Computed values

## Al1 P1 Se4 (I-4), lattice parameters set to AlPS4 values
DFT (r2SCAN) results
mean NN distance: 2.225 Å
mean bond length between the Se site and its 2 nearest neighbours: 2.283 Å

## In2Te (P-3m1)
DFT (PBEsol) results
bulk modulus K: 32 GPa

## anatase titanium(IV) oxide (I41/amd)
rVV10 results
atomic volume: 11.7 Å3/atom
measured: volume 11.37 Å³/atom (298 K, diffraction)

## O1 Ti6 (P-31m), biaxially strained by +1% in the (11-20) plane
SevenNet-l3i5 (machine-learned potential) results
remark: without LO-TO splitting
highest optical phonon frequency at Γ: 427 cm-1

## CdCN2 (cadmium carbodiimide) (I-42d), biaxially strained by -1.5% in the (100) plane
GLLB-SC results
theoretical electronic band gap: 4.60 eV

## Br1 Ca1 I2 K1 (P1), +3% biaxial strain parallel to (001), zero out-of-plane strain
DFT (PBEsol) results
wavenumber of the lowest-lying optical phonon at the Brillouin zone centre (negative if imaginary): 29.38 cm-1
average high-frequency dielectric constant: 3.036
directionally averaged long-wavelength refractive index: 1.742

## Pt2 Sr1 Zn3 (P6/mmm), shear strain of +1.12% between the [11-20] and [1-100] directions
DFT (LDA) results
theoretical electronic band gap: 0.00 eV

## Hg1 Zr5 (P4/mmm)
DFT (LDA) results
remark: without LO-TO splitting
highest optical phonon frequency at Γ: 205 cm-1

## Cs1 K1 O1 (P4/nmm)
DFT (PBEsol) results
remark: doubtful: two programs disagree under PBEsol
reciprocal of the direction-averaged inverse hole effective mass: 5.464 m0
elastic stiffness c11: 25.65 GPa
elastic stiffness c44: -432.8 GPa

## Bi3AsO4F4 (P1)
SevenNet-0+D3(BJ) (machine-learned potential) results
formation energy: -1.76 eV per atom

## Al3 In1 Zn1 (Cm)
HSEsol results
atomic volume: 19.1 Å3/atom

## Cs1 F4 O2 Os1 Rb1 (Cm), +3% biaxial strain parallel to (001), zero out-of-plane strain
B1WC results
theoretical electronic band gap: 2.96 eV

## Hf1 N2 O1 Zr1 (I4mm), +0.5% strain applied along the [110] axis
DFT (r2SCAN) results
atomic volume: 17.5 Å3/atom

## Ni1 Pd1 Pt1 Si3 (R3m)
optB88-vdW results
remark: doubtful: it includes the strain energy of another functional's geometry
formation energy: -0.29 eV per atom

## Ag1 Hf1 Mg4 (P4/mmm)
TM results
atomic volume: 20.2 Å3/atom

## Ru1 Ta1 (Pnma)
hybrid DFT (HSE06) results
density of states N(E) averaged over approximately EF ± 0.2 eV: 0.659 states/eV per atom

## C4 Nb3 Ti1 (Pm-3m)
DFT (LDA) results
formation energy: -0.73 eV per atom

## Al1 H1 P1 Rb1 (P63mc), biaxially strained by +3% in the (0001) plane
PET-OMAD-S (machine-learned potential) results
E_strained − E_unstrained: 11.46 meV/atom
mean in-plane normal stress in the tension-positive convention: 2.787 GPa

## Ag1 Ga1 (P-6m2)
r2SCAN+SOC results
theoretical electronic band gap: 0.00 eV

## BaSrO4 (Cmmm)
hybrid DFT (HSE06) results
theoretical Eg^dir: 4.228 eV

## Pb2 S3 Se1 Sn2 (R-3m), -1.5% strain applied along the [0001] axis
DFT (PBEsol) results
E_strained − E_unstrained: 0.910 meV/atom
uniaxial normal stress (compression negative): -0.763 GPa

## As1 Ga3 N2 (Imm2)
HSE12 results
atomic volume: 14.4 Å3/atom

## Zr4Pt3NiGe4 (R3m)
r2SCAN+rVV10 results
theoretical Eg^dir: 1.438 eV

## Al2 K1 Na1 Si2 (P4mm)
DFT (PBEsol) results
bulk modulus K: 29 GPa